Calculated properties

Formula; Symmetry; Method; Volume [Å³ per atom]; lab value
BaPt4Ga; F-43m, #216; r2SCAN; 19; -
Ta3S2; I4/mmm, #139; r2SCAN+D3(BJ)-ATM; 17; Ta3S2 (Aem2): volume = 18.05 Å³/atom (diffraction)
NaCd2AlS4; I-42m; vdW-DF3-opt2; 24; -
δ-TaNO; -; PET-OMAD-S (machine-learned potential); 13; TaNO (P21/c): volume = 10.76 Å³/atom (diffraction)
MgYScPt2; F222, #22; r2SCAN+SOC; 21; -
MgSc2Zn; Cmmm; r2SCAN; 21; -
Mo2VN3; Amm2, #38; SevenNet-0 (machine-learned potential); 10; -
TiReSSe3; P3m1, #156; BEEF-vdW; 22; -